{"formula": "hcp Au", "sg": "P63/mmc", "case": "Cu substituting for Au, 1 in 36", "xc": "r²SCAN", "mean distance from the doped site to its 12 nearest neighbours [Å]": 2.863, "change in volume per atom [%]": -0.834}
{"formula": "Au₈Sb (gold antimonide)", "sg": "I4/mmm, tetragonal", "xc": "OFR2", "density of states within about 0.2 eV of the Fermi level [states/eV per atom]": 0.322}
{"formula": "FeCo3Ga2", "sg": "P4/mmm", "case": "(101) surface, 10.8 Å film", "xc": "GGA-PBEsol", "calculated band gap [eV]": 0.00}
{"formula": "Ni₄Cu₃Al intermetallic", "sg": "Pmm2, orthorhombic", "case": "neutral nickel antisite on the copper site (site 2 of 3), 32-atom cell", "xc": "GGA-PBEsol", "density of states within about 0.4 eV of the Fermi level [states/eV per atom]": 0.874}
{"formula": "Cu₄CrSe₄ (copper chromium selenide)", "sg": "I4̄2m, tetragonal", "xc": "MGGAC", "density of states within about 0.4 eV of the Fermi level [states/eV per atom]": 0.399, "spin polarisation near the Fermi level [%]": 68.80, "largest spin moment on one atom [μB]": 3.001}
{"formula": "NaSO4", "sg": "P-1", "case": "(001) surface, 17.3 Å film", "xc": "HSE", "calculated band gap [eV]": 6.74}
{"formula": "ZrS₃ (zirconium sulfide)", "sg": "P2₁/m, monoclinic", "xc": "MVS", "calculated widest gap near the Fermi level [eV]": 1.596, "calculated gap between filled and empty levels [eV]": 1.596, "observed": "band gap = 2.0 eV (roughly, at an unstated temperature)"}
{"formula": "MgCd₄Te₅ (magnesium cadmium telluride)", "sg": "R3m, rhombohedral", "case": "selenium substituting for tellurium (site 5 of 5), 1 in 20", "xc": "MACE-MPA-0 (machine-learned potential)", "substitution energy [eV]": -0.34}
{"formula": "CoPt₂Ni intermetallic", "sg": "R3̄m, rhombohedral", "case": "(112̄0) facet, 4.0 Å film", "xc": "HISS", "net magnetic moment [μB/atom]": 1.08}
{"formula": "CuAgZn₄Al₂Se₈", "sg": "Cm, monoclinic", "xc": "r²SCAN", "volume [Å³/atom]": 23.1}
{"formula": "MgLaPd₂Al intermetallic", "sg": "P4/nmm, tetragonal", "xc": "SevenNet-0 (machine-learned potential)", "remark": "without LO-TO splitting", "highest zone-center phonon frequency [cm-1]": 286}
{"formula": "Ag₂Cu intermetallic", "sg": "C2/m, monoclinic", "case": "palladium substituting for silver (site 3 of 3), 1 in 24", "xc": "GGA-PBEsol", "density of states within about 0.4 eV of the Fermi level [states/eV per atom]": 0.297}
{"formula": "Al₂SbBi", "sg": "I4̄2d, tetragonal", "case": "(110) facet, 13.3 Å film", "xc": "GGA-PBEsol", "electron affinity [eV]": 4.13}
{"formula": "Ba₂Pd₄Zn₃Ga intermetallic", "sg": "P4̄m2, tetragonal", "case": "neutral zinc vacancy (4-fold site), 30-atom cell, from the pure elements", "xc": "r²SCAN", "formation energy [eV]": 0.98}
{"formula": "Hf₂Zr₂Al₃ intermetallic", "sg": "P6/mmm, hexagonal", "case": "titanium substituting for zirconium, 1 in 12", "xc": "r²SCAN", "density of states within about 0.4 eV of the Fermi level [states/eV per atom]": 0.527}
{"formula": "Pd₂PTe₃", "sg": "P3̄m1, trigonal", "xc": "r²SCAN", "lattice constant a [Å]": 7.955, "lattice constant c [Å]": 5.104, "density [g/cm³]": 7.440, "mean distance to the nearest neighbour [Å]": 2.597, "mean distance from Pd to its 6 nearest neighbours [Å]": 2.636}
{"formula": "Zr₃Ir₂RhAl₃ intermetallic", "sg": "P6̄2m, hexagonal", "xc": "HSE", "remark": "doubtful: it includes the strain energy of another functional's geometry", "formation energy [eV/atom]": -1.07}
{"formula": "CoPdGe₄ (cobalt palladium germanide)", "sg": "R3̄m, rhombohedral", "xc": "r²SCAN", "lattice constant a [Å]": 3.974, "lattice constant c [Å]": 21.46}
{"formula": "BeH₂ (beryllium hydride)", "sg": "I4̄2d, tetragonal", "xc": "HSE", "calculated widest gap near the Fermi level [eV]": 5.864, "calculated gap between filled and empty levels [eV]": 5.864}
{"formula": "Cs2NaFeCl6 double perovskite", "sg": "Fm-3m", "case": "(110) surface, 7.3 Å film", "xc": "r²SCAN+rVV10", "remark": "doubtful: it includes the strain energy of another functional's geometry", "surface energy [J/m2]": 0.31}
{"formula": "La2PbGe2", "sg": "P4/mbm", "xc": "MS-PBEl", "formation energy [eV/atom]": -0.82}
{"formula": "TiVCrMn intermetallic", "sg": "P4mm, tetragonal", "case": "(110) facet, 8.2 Å film", "xc": "r²SCAN", "mean distance to the nearest neighbour [Å]": 2.419}
{"formula": "Ir₂Cu₃ intermetallic", "sg": "R3̄m, rhombohedral", "case": "(101̄1) facet, 6.9 Å film", "xc": "HISS", "work function [eV]": 4.87}
{"formula": "Cd₂Hg₃Se₂Te₃", "sg": "Cm, monoclinic", "case": "neutral selenium antisite on the tellurium site (next to 1 Cd and 3 Hg), 30-atom cell, from the pure elements", "xc": "HSE", "remark": "doubtful: it includes the strain energy of another functional's geometry", "formation energy [eV]": -0.14}